Within DFT (LDA), GeSSe in P3m1 is found to have a bulk modulus of 47 GPa.
ordered Ta0.5Nb0.5N in Pmm2 was studied in PET-OMAD-S (machine-learned potential), where its bulk modulus equals 306 GPa.
ordered TaTiSi1.5Ge0.5 in Pm was studied in PET-OMat-S (machine-learned potential), where its bulk modulus equals 150 GPa.
Within PET-OMat-S (machine-learned potential), Cu2SbBi in P-6m2 is found to have a bulk modulus of 72 GPa.
Within PET-OMat-S (machine-learned potential), AuFeTe2 in P-3m1 is found to have a bulk modulus of 62 GPa.
MnFeCo3Ni3 in P-4m2 was studied in SevenNet-0 (machine-learned potential), where its bulk modulus equals 126 GPa.
ordered Si0.5Ge0.5 in R-3m (with the lattice vectors of SiSn) was studied in GFN1-xTB (tight binding), where its bulk modulus equals 46 GPa.
TiV2NbO8 in Pm was studied in PET-OMat-S (machine-learned potential) (remark: doubtful: it relaxed to a cell whose proportions differ from the given one's by over 8%), where its bulk modulus equals 99 GPa.
tetragonal LaC2 in I4/mmm was studied in PBE+D3(BJ), where its bulk modulus equals 101 GPa. Experiment gives LaC2 (I4/mmm) a bulk modulus of 76.3 GPa (tetragonal CaC2-type, 300 K, synchrotron powder XRD in diamond anvil cell).
Within BLYP, Rb2PbCl6 in Fm-3m is found to have a bulk modulus of 8 GPa.
Cu3Au-type ScPt3 was studied in DFT-PBEsol, where its bulk modulus equals 229 GPa.
ordered HgS0.875Se0.125 in P3m1 was studied in MACE-MPA-0 (machine-learned potential), where its bulk modulus equals 47 GPa.
TaSi in Cmmm was studied in DFT-r2SCAN, where its bulk modulus equals 188 GPa.
LaYGa2O6 in P4/mmm was studied in DFT-PBEsol, where its bulk modulus equals 198 GPa.
germanium (Ge) in Cmcm was studied in Tersoff (force field), where its bulk modulus equals 63 GPa. In experiments on Ge (diamond, Fd-3m), the bulk modulus is 75 GPa (300 K).
ordered Ta0.5Nb0.5Bi in C2 was studied in PET-OMat-S+D3(BJ) (machine-learned potential), where its bulk modulus equals 127 GPa.